Highest zone-center phonon (calculated without LO-TO splitting), by material and method

### SnSb2Te4 (R-3m)
| source | value | notes |
|---|---|---|
| BEEF-vdW | 156.2 cm⁻¹ | calculated |
| LDA | 165.4 cm⁻¹ | calculated |
| r²SCAN+rVV10 | 166.2 cm⁻¹ | calculated |
| expt. | 162.4 cm⁻¹ | rhombohedral septuple-layer, single crystal, 300 K, Raman |
| expt. | 160.9 cm⁻¹ | Raman scattering |

### hexagonal Dy(OH)3 (P63/m)
| source | value | notes |
|---|---|---|
| r²SCANh | 3852 cm⁻¹ | calculated |
| r²SCAN | 3797 cm⁻¹ | calculated |
| expt. | 3600 cm⁻¹ | powder, Raman |

### MoP (P-6m2)
| source | value | notes |
|---|---|---|
| r²SCAN | 409.3 cm⁻¹ | calculated |
| GGA-PBE | 398.5 cm⁻¹ | calculated |
| LDA | 416.7 cm⁻¹ | calculated |
| expt. | 409 cm⁻¹ | single crystal, Raman at room temperature |

### shandite-type Co3Sn2S2
| source | value | notes |
|---|---|---|
| r²SCAN | 420 cm⁻¹ | calculated |
| expt. | 385.1 cm⁻¹ | Helicity-resolved Raman scattering at room temperature |

### trigonal Cs3Sb2Br9
| source | value | notes |
|---|---|---|
| r²SCAN | 206.2 cm⁻¹ | calculated |
| GGA-PBE | 197.6 cm⁻¹ | calculated |
| WC | 211.3 cm⁻¹ | calculated |
| expt. | 210.9 cm⁻¹ | trigonal layered halide perovskite, powder, Raman scattering |
| expt. | 210 cm⁻¹ | layered vacancy-ordered perovskite, powder, 300 K, Raman spectroscopy |

### LiBC (P63/mmc)
| source | value | notes |
|---|---|---|
| r²SCAN | 1183 cm⁻¹ | calculated |
| GGA-PBEsol | 1181 cm⁻¹ | calculated |
| GGA-PBE | 1165 cm⁻¹ | calculated |
| expt. | 1167 cm⁻¹ | hexagonal, alternating B-C layers, single crystal, polarized Raman backscattering |
| expt. | 1180 cm⁻¹ | hexagonal, ordered B-C layers, infrared reflectivity |
| expt. | 1174 cm⁻¹ | hexagonal layered, powder, 300 K, infrared reflectivity with oscillator fit |

### Cs2PtC2 (P-3m1)
| source | value | notes |
|---|---|---|
| LDA | 1821 cm⁻¹ | calculated |
| GGA-PBEsol | 1797 cm⁻¹ | calculated |
| r²SCAN | 1841 cm⁻¹ | calculated |
| expt. | 1835 cm⁻¹ | powder, Raman |

### 9R-BaRuO3
| source | value | notes |
|---|---|---|
| r²SCAN | 645.3 cm⁻¹ | calculated |
| r²SCANh | 677 cm⁻¹ | calculated |
| PET-OMat-S (machine-learned potential) | 587.4 cm⁻¹ | calculated |
| expt. | 625 cm⁻¹ | 9-layer polytype, single crystal, 300 K, Raman scattering |